First-principles data

crystal; symmetry; case; measured; method; result
Mg₈Ga₂Ge; C2/m; -; -; r2SCAN meta-GGA; "quadrupole coupling size (Ge) 20.9 MHz; highest NQR line (Ge) 3.29 MHz"
Cr₃TeBr₇; P3m1; -; -; r2SCAN+U+rVV10; "electron mass (in the ab plane) 1.2 m_e; electron mass (along c) 49 m_e"
BaLaAsO; Pmc2₁; -; -; r2SCAN+rVV10; "nearest neighbours (La–O) 2.33 Å; nearest neighbours (Ba–O) 2.55 Å; nearest neighbours (La–As) 3.12 Å"
La₃RuAl; P1̄; -; -; r2SCAN meta-GGA; "field gradient Vzz (Ru) -11.9 ×10²¹ V/m²; field gradient's asymmetry (Ru) 0.70; quadrupole coupling size (Ru) 132 MHz; highest NQR line (Ru) 36.8 MHz; field gradient Vzz (Al) 1.08 ×10²¹ V/m²; field gradient's asymmetry (Al) 0.67"
Ba₃CaMg₈; R3m; -; -; r2SCAN meta-GGA; states at the Fermi level 0.99 per eV per atom
wulfenite (PbMoO4); I41/a; -; bulk modulus = 67 GPa (scheelite, high-pressure powder x-ray diffraction); r2SCAN meta-GGA; "gap slope with pressure -73.5 meV/GPa; computed gap slope with log volume 5.52 eV; computed least direct gap slope with log volume 4.85 eV; hydrostatic bulk modulus 75.0 GPa"
FrSm₂CuS₄; Cmcm; -; -; r2SCAN+rVV10; volume 25.4 Å³ per atom
BaMg₅; P6/mmm; -; -; r2SCAN meta-GGA; "elastic constant (C11) 49.7 GPa; elastic constant (C12) 19.5 GPa; elastic constant (C13) 13.6 GPa; elastic constant (C33) 70.2 GPa; elastic constant (C44) 23.3 GPa"
Sc₂AlCrS₆; R3; -; -; r2SCAN meta-GGA; electron effective mass 2.00 electron masses
CaCoC; P1̄; -; -; r2SCAN meta-GGA; magnetic moment 0.08 μB per atom
La4IrPtAg2; P2/m; -; -; r2SCAN meta-GGA; "width of hyperbolic range 0.00 eV; mean interband ε2 from 800 to 2500 nm 38"
MnFeCoSi; F-43m; -; -; r2SCAN meta-GGA; "permittivity at 633 nm (ε1) 2.0; permittivity at 633 nm (ε2) 24"
BaSeS₂; P4̄2₁m; -; -; r2SCAN+rVV10; "shear modulus 27.6 GPa; Young's modulus 67.9 GPa; Poisson ratio 0.23; density 4.58 g/cm³; hydrostatic bulk modulus 41.3 GPa; universal anisotropy index 0.34"
ZnSb₂O(PO₄)₂; P2₁2₁2₁; 121Sb Mössbauer spectrum; -; r2SCAN meta-GGA; mean isomer shift against InSb -4.97 mm/s
CaNi2Zn10; Fmmm; -; -; r2SCAN meta-GGA; "interband ε2 (3 eV) 12; interband ε2 (5 eV) 5.9"
CuCmOS; P4/nmm; -; -; r2SCAN meta-GGA; "nearest neighbours (Cm–O) 2.30 Å; nearest neighbours (Cu–S) 2.40 Å"
Pd₅AlSb; P4/mmm; -; -; r2SCAN meta-GGA; "electrons per atom (filled shells, Sb 5p) 3.1; band centre from the Fermi level (filled shells, Sb 5p) -4.68 eV"
SrAu6Ge2; C2/m; -; -; r2SCAN meta-GGA; resistivity times mean free path along worst axis 21.9 ×10⁻¹⁶ Ω m²
BiBr₂F; Immm; -; -; r2SCAN+rVV10; "quadrupole coupling size (Br) 166 MHz; highest NQR line (Br) 83.0 MHz; field gradient Vzz (F) 10.8 ×10²¹ V/m²; field gradient's asymmetry (F) 0.00"
Pd₅Ge; C2/m; -; -; r2SCAN meta-GGA; "plasma frequency 5.09 eV; rms Fermi velocity 5.21 ×10⁵ m/s; resistivity times mean free path 10.6 ×10⁻¹⁶ Ω m²; lowest plasma frequency 4.43 eV; highest plasma frequency 5.42 eV; resistivity times mean free path along best axis 8.58 ×10⁻¹⁶ Ω m²"
CeTm₃S₆; P2₁/m; -; -; r2SCAN meta-GGA; elastic constant (C46) 1.8 GPa
TiTaSnC; P6̄m2; -; -; r2SCAN meta-GGA; "elastic constant (C11) 240 GPa; elastic constant (C12) 130 GPa; elastic constant (C13) 119 GPa; elastic constant (C33) 289 GPa; elastic constant (C44) 100 GPa"
LiThPdIn; F4̄3m; -; -; r2SCAN shifted to the HSE06 gap + spin-orbit coupling; "refractive index at long wavelengths 5.72; electronic permittivity 32.7; refractive index at 589 nm 3.41; onset of direct absorption at 1 per μm 0.34 eV; computed onset above band gap 0.11 eV; onset of direct absorption at 10 per μm 0.89 eV"
Nb₂VGa₂; P4/mbm; -; -; r2SCAN meta-GGA; "plasma frequency 3.15 eV; rms Fermi velocity 3.76 ×10⁵ m/s; resistivity times mean free path 19.7 ×10⁻¹⁶ Ω m²; lowest plasma frequency 2.69 eV; highest plasma frequency 3.91 eV; resistivity times mean free path along best axis 13.2 ×10⁻¹⁶ Ω m²"